First-principles data

Compound	Symmetry	Case	Method	Remark	Result	lab value
PbMgSSe(11-20) surface	R3m, no. 160	8.1 Å film	HSE06@PBE	-	ionization energy 5.70 eV	-
CsRbSe	P4/nmm	(100) surface, 11.5 Å film	PBEsol	-	calculated band gap 1.61 eV	-
manganese phosphide	-	(100)-oriented slab, about 8 Å thick, with Te for the outermost P	PBE	-	calculated band gap 0.00 eV	-
Sc2AlN3	C2/c	-	PET-OMat-S (machine-learned potential)	-	lowest optical phonon at the zone centre (negative if imaginary) 46.89 cm⁻¹	-
CoFe₂Mn	P4mm, no. 99	-	MEAM (force field)	-	bulk modulus 178 GPa	-
ordered TiS₁.₅Se₀.₅	P3m1, no. 156	-	PBE+D3(BJ)	-	density of states within about 0.4 eV of the Fermi level 0.253 states/eV per atom	-
hcp lutetium(0001) surface	-	16.1 Å film	PBEsol	-	work function 3.44 eV	Lu (hcp, P63/mmc): work function = 3.3 eV
rocksalt aluminum arsenide(001) surface	Fm-3m, no. 225	13.1 Å film	LDA (VWN)	doubtful: it includes the strain energy of another functional's geometry	surface energy 0.61 J/m2	-
Ru2CoNi3Al6	Cmmm	(010) surface, 18.7 Å film	PBE	-	density of states within about 0.2 eV of the Fermi level 0.428 states/eV per atom	-
Ga2Al3As4Sb	R3m	-	r2SCAN	doubtful: it includes the strain energy of another functional's geometry	formation energy -0.48 eV/atom	-
NbTiN₂	P-6m2, no. 187	-	PW91	-	density of states within about 0.2 eV of the Fermi level 0.474 states/eV per atom; mean Fermi velocity 3.579 10⁵ m/s	-
1T-tin diselenide	P-3m1, no. 164	2D sheet, 4 layers	PBE+D3(BJ)	-	ionization energy 5.86 eV	-
gallium phosphide	-	-	SevenNet-0 (machine-learned potential)	-	shear modulus (Hill average) 27.47 GPa; Young's modulus (Hill average) 73.01 GPa; elastic constant C11 100.2 GPa; elastic constant C12 56.59 GPa; elastic constant C44 32.06 GPa; Poisson's ratio (Hill average) 0.329	shear modulus = 56.5 GPa, Young's modulus = 142 GPa, C11 = 143.9 GPa (zinc blende), C12 = 62.5 GPa (cubic, single crystal), C44 = 70.33 GPa (single crystal, 300 K), Poisson's ratio = 0.31 (single crystal)
Hf3ZrGa2	Fmm2	-	LDA	-	density of states within about 0.4 eV of the Fermi level 0.954 states/eV per atom	-
AlGaInAs₃	P3m1, no. 156	-	PBE	-	lowest optical phonon at the zone centre (negative if imaginary) 45.88 cm⁻¹	-
SnMo3S8	P-6m2	-	GFN1-xTB (tight binding)	doubtful: it relaxed to a cell whose proportions differ from the given one's by over 8%	density of states within about 0.4 eV of the Fermi level 0.042 states/eV per atom	-
rhombohedral bismuth(III) selenide	R-3m, no. 166	2D sheet, 1 layer	LDA	-	calculated band gap 0.87 eV	Bi2Se3 (tetradymite-type layered, R-3m): optical gap = 0.63 eV (few layers, film, 3 layers, optical absorption)
InGa2AlSb4	Cm	-	LDA	doubtful: the gap is so narrow that the bands may be inverted	hole mass (harmonic mean over directions) 0.049 m_e	-
ordered CdS₀.₂₅Se₀.₇₅(010) surface	Cm, no. 8	6.4 Å film	revPBE+D3(BJ)	doubtful: it includes the strain energy of another functional's geometry	surface energy 0.61 J/m2	-
Cd₄RbAs₃(11-20) surface	R-3m, no. 166	11.2 Å film	PBEsol	-	density of states within about 0.2 eV of the Fermi level 0.075 states/eV per atom	-
LiGe₂N₃(110) surface	Cmc2₁, no. 36	4.8 Å film	HSE06+D3(BJ)	-	electron affinity 2.71 eV	-
ordered Al₀.₅Ga₀.₅As(110) surface	P4/mmm, no. 123	8.0 Å film	PBE	-	surface energy 0.44 J/m2	-
manganese(II) sulfide	R-3m, no. 166	neutral vacancy on the S sublattice, 28-atom cell	PBEsol	-	net spin moment of the cell 0.000 μB; largest spin moment on one atom 3.942 μB	-
ordered In₀.₂₅Ga₀.₅Al₀.₂₅As(11-20) surface	R3m, no. 160	10.3 Å film	AM05	doubtful: it includes the strain energy of another functional's geometry	surface energy 0.59 J/m2	-
Ga₂AlIn₃Se₆	-	2D sheet	revPBE+D3(BJ)	doubtful	electron affinity 4.00 eV	-
GeSiO4	Cmmm	(100) surface, 15.3 Å film	PBE	-	surface energy 1.00 J/m2	-
cubic Laves phase yttrium dialuminide	-	substitutional Si impurity at the Al site, 1 in 16	revTPSS	doubtful: it includes the strain energy of another functional's geometry	substitution energy -0.24 eV	-
ordered CrP₀.₅As₀.₅(100) surface	Pmn2₁, no. 31	4.7 Å film	PW91	doubtful: it includes the strain energy of another functional's geometry	surface energy 1.66 J/m2	-
PbHgS2	R3m	(11-20) surface, 6.1 Å film	HSE06@PBE	-	ionization energy 5.88 eV	-
AlScGaN3	I4mm	(110) surface, 4.3 Å film	PBE	doubtful: it includes the strain energy of another functional's geometry	surface energy 0.81 J/m2	-
potassium monofluorophosphate	Pnma, no. 62	-	LAK	doubtful	hole mass (harmonic mean over directions) 3.339 m_e	-
L12 FeNi₃(111) surface	Pm-3m, no. 221	4.0 Å film	PBEsol	-	surface energy 2.37 J/m2	-